DFT results

| Crystal | Symmetry | Functional | Volume per atom [Å^3/atom] | lab value |
|---|---|---|---|---|
| MnTi2O5 | Cmcm | r2SCAN | 11.7 | - |
| TlAg2InS4 | I-4 | r2SCANh | 25.1 | - |
| rhombohedral perovskite LaNiO3 | - | r2SCAN | 11.3 | volume = 11.30 Å³/atom (diffraction) |
| Zr2Re7N14 | C2221 | r2SCAN | 11.5 | - |
| Y3CuSnS7 | P63 | r2SCAN | 21.4 | - |
| half-Heusler ScNiSb | F-43m | r2SCAN+rVV10 | 18.5 | - |
| MoSi | P213 | r2SCAN | 14.3 | - |
| RhIrP | F-43m | r2SCAN | 14.1 | - |
| YZrRe3Os | R3m | r2SCAN | 17.8 | - |
| ZnBe3Te4 | Pmn21 | r2SCAN+rVV10 | 23.7 | - |
| BaHgSe2 | Cmc21 | r2SCAN | 32.7 | BaHgSe2 (Pmc21): volume = 30.76 Å³/atom (153 K, diffraction) |
| cupric bisulfate | P21/c | PBEsol | 11.2 | - |
| K4Ge3Si20 | Pm-3n | r2SCAN | 20.6 | - |
| ReGaSi | I4mm | r2SCAN | 13.6 | - |
| CsK7 | Fm-3m | r2SCAN | 81.8 | - |
| MgZnAs2 | Pca21 | r2SCAN+rVV10 | 20.7 | - |
| MoPd | P-3m1 | r2SCAN | 15.2 | - |
| Bi12NiGa11O48 | Cmmm | HSE06 | 11.6 | - |
| InGa3O6 | P-1 | HSE06 | 11.4 | - |
| Co2TaAsO6 | R-3 | r2SCAN+U+rVV10 | 12.3 | - |
| Ti6C5F | P-3m1 | r2SCAN | 10.6 | - |
| vacancy-ordered double perovskite cesium hexachlorotellurate(IV) | Fm-3m | r2SCAN | 32.8 | volume = 31.69 Å³/atom (diffraction) |
| Sr32O31 | P2/m | r2SCAN | 17.6 | - |
| Nb4CN3 | P-6m2 | r2SCAN | 11.0 | - |